Simulation summary

When the (100) surface of HfThSi2O8 in I-4m2 (6.9 Å film) is calculated with r2SCAN, the ⟨d$_{NN}$⟩ is 1.726 Å, the z$_{max}$ − z$_{min}$ of the slab's atomic positions is 5.922 Å and the shortest interatomic distance d$_{min}$ is 1.592 Å.
When In substituting for Pb (InPb) (next to 6 Se) in Pb$_{4}$Se$_{3}$S in No. 221 (1/16 substitution) is calculated with PBE, the calculated highest occupied to lowest unoccupied eigenvalue gap is 0.000 eV.
When Al$_{4}$Sb$_{3}$P in No. 215 is calculated with PBE+D3(BJ), the orientationally averaged effective hole mass (harmonic average) is 0.205 m₀, the highest Γ-point phonon frequency of the simulation cell is 368.8 cm⁻¹ and the mixing enthalpy with respect to F$\bar{4}$3m AlSb and F$\bar{4}$3m AlP is 51.52 meV/atom.
When R-niobium pentoxide (110) (thickness t = 11.0 Å) is calculated with LAK, the electron affinity (EA) is 4.14 eV. When Nb2O5 (phase not stated) is measured, the electron affinity is 4.25 eV (from conduction band minimum versus vacuum).
When Rh$_{4}$NiCuS$_{8}$ in No. 216 is calculated with LDA (remark: doubtful: it includes the strain energy of another functional's geometry), the mixing enthalpy with respect to Fd$\bar{3}$m CuRh$_{2}$S$_{4}$ and Fd$\bar{3}$m NiRh$_{2}$S$_{4}$ is 7.128 meV/atom.
When Pb substituting for Al (PbAl) (site 3 of 3) in AlGaAs$_{2}$ in No. 156 (1/12 substitution) is calculated with LDA, the substitutional energy is 2.00 eV.
We ran PBEsol on the (10-10) surface of alpha-Ta2C in P-3m1 (5.4 Å film) and found that its work function Φ is 3.76 eV.
When Ag$_{7}$Ca$_{2}$ in No. 63 is calculated with PET-OMat-S (machine-learned potential), the volume is 21.0 Å3/atom.
When AgK$_{2}$Cl$_{3}$ in No. 139 is calculated with PET-OMat-S (machine-learned potential), the volume is 28.8 Å3/atom.
We ran PBEsol on AgAlTe2 in P3m1 and found that its calculated VBM–CBM gap is 0.00 eV. In the lab, AgAlTe2 (I-42d) shows a band gap of 2.3 eV.
We ran PBEsol on Zr substituting for Ta (ZrTa) in NbTaLi$_{2}$O$_{6}$ in No. 146 (1/4 substitution) (remark: doubtful) and found that its M$_{tot}$ per cell is 1 μ_B and its maximum local spin moment is 0.082 μ_B.
We ran r²SCAN+rVV10 on O substituting for Cl (next to 1 Ca and 2 Mg) in CaMgCl4 in C2/m (1 in 24) and found that its M$_{tot}$ per cell is 1 μ_B and its maximum local spin moment is 0.730 μ_B.
When neutral Nb on the Ti site (NbTi) in NbTaTi$_{2}$Si$_{8}$ in No. 8 (24-atom supercell, referenced to the pure elements) is calculated with PET-OMat-S (machine-learned potential), the energy of formation is 0.46 eV.
When a neutral Al monovacancy (VAl) in AlInNSb in No. 156 (36-atom supercell, referenced to the pure elements) is calculated with PET-MAD-S 1.6 (machine-learned potential), the energy of formation is 1.88 eV.
We ran PET-OMat-S (machine-learned potential) on neutral In on the P site (InP) (site 1 of 5) in GaIn$_{4}$P$_{5}$ in No. 8 (30-atom supercell, referenced to the pure elements) and found that its energy of formation is 2.59 eV.
We ran PBEsol on GeSb2Te4 in R-3m and found that its unit-cell parameter a is 4.245 Å and its unit-cell parameter c is 38.82 Å. Experimentally, it has a = 4.25, c = 41 Å (selected-area electron diffraction).